Calculated properties

## VNiSi (space group Pnma, No. 62), (010) plane strained biaxially by -1%
r2SCAN results
volume: 11.9 Å³/atom

## In₅Te₆ (space group C2/m, No. 12)
PBEsol results
volume: 29.9 Å³/atom

## VSi₄ (space group Im3̄m, No. 229)
mBEEF results
volume: 15.4 Å³/atom

## La₂PdPtAl₂N₂ (space group P2₁/m, No. 11)
PBEsol results
volume: 17.1 Å³/atom

## Mn2Ru5RhGa4 (space group Cm)
CHGNet 0.3.0 (machine-learned potential) results
remark: not the ground state
volume: 13.7 Å³/atom

## cubic perovskite KTaO₃, (110) plane strained biaxially by +0.5%
MACE-MPA-0 (machine-learned potential) results
volume: 13.2 Å³/atom
experiment: unstrained KTaO3 (Pm-3m): volume 12.69 Å³/atom (298 K, diffraction)

## NaLaTi2O6 (space group R3)
SevenNet-0+D3(BJ) (machine-learned potential) results
volume: 11.6 Å³/atom

## Zn2CrO4 (space group C2/c)
PBEsol results
volume: 14.0 Å³/atom

## Mn₈Ge (space group I4/mmm, No. 139)
PBEsol results
volume: 10.7 Å³/atom

## ZrTe₂ (space group P6₃mc, No. 186)
SCAN+rVV10 results
volume: 31.7 Å³/atom

## In₄Al₃Sb₇ (space group R3m, No. 160), (0001) plane strained biaxially by +1.5%
r2SCAN results
volume: 33.4 Å³/atom

## InGa₃Al₂As₂Sb₄ (space group P1, No. 1), 36% unlike-species pairs, P1 ordering
HSE06 results
volume: 27.8 Å³/atom